Calculated properties

GGA-PBE predicts that BaPbTi₂O₆ (space group Pmm2, no. 25) (-3% biaxial strain in the (001) plane) has a calculated energy band gap of 2.1 eV.
WC predicts that TiAl₂ (space group I4/mmm, no. 139) has a calculated energy band gap of 0.0 eV.
HSE03 predicts that InGa₂N₃ (space group Imm2, no. 44) has a calculated energy band gap of 1.5 eV.
PBE0 predicts that Cd₂PbSSe₂ (space group I4̄m2, no. 119) has a calculated energy band gap of 2.4 eV.
GGA-PBEsol predicts that Zr₂VRu₃Si₃ (space group Amm2, no. 38) (+3% uniaxial strain along [001]) has a calculated energy band gap of 0.0 eV.
GGA-PBEsol gives Zn4S3Se (space group P3m1) a calculated energy band gap of 1.6 eV.
HSE06@PBE predicts that HfSnS₂Se₂ (space group P3m1, no. 156) (-1.5% biaxial strain in the (0001) plane) has a calculated energy band gap of 1.1 eV.
HSE06@PBE gives a sheet of Ge4SSeTe2 (+2% biaxial strain in its plane) a calculated energy band gap of 1.0 eV.
BLYP gives magnesium germanium nitride (space group R3m, no. 160) a calculated energy band gap of 0.0 eV. Measurements on MgGeN2 (Pna21) find a band gap of 4.28 eV (film, optical transmittance).
PW91 predicts that tetragonal PTO (+1.6% uniaxial strain along [001], other dimensions held) has a calculated energy band gap of 2.0 eV.
HSE06@PBE gives In3TeSeS (space group Cm) (at 1.5 GPa) a calculated energy band gap of 1.0 eV.
GGA-PBEsol predicts that VNb₃N₄ (space group R3̄m, no. 166) has a calculated energy band gap of 0.0 eV.